At the DFT-PBE level, cubic SrNbO<sub>3</sub> (-1% uniaxial strain parallel to [110]) shows an atomic volume of 13 Å^3/atom. Measurements on unstrained SrNbO3 (Pnma) find a volume of 13.07 Å³/atom (diffraction). According to HSE06@PBE, trirutile MgTa<sub>2</sub>O<sub>6</sub> has a calculated lowest direct band-gap energy E<sub>dir</sub> of 4.809 eV. Measurements on it find a band gap of 4.28 eV (absorption edge in optical transmission). At the MACE-MPA-0 (machine-learned potential) level, BaAl<sub>2</sub>ZrO<sub>6</sub> in #123 shows an atomic volume of 11 Å^3/atom. According to DFT-PBE, Li<sub>4</sub>InVO<sub>6</sub> in #8 ((001)-plane biaxial strain: +0.5%) has a calculated bandgap energy of 2.5 eV.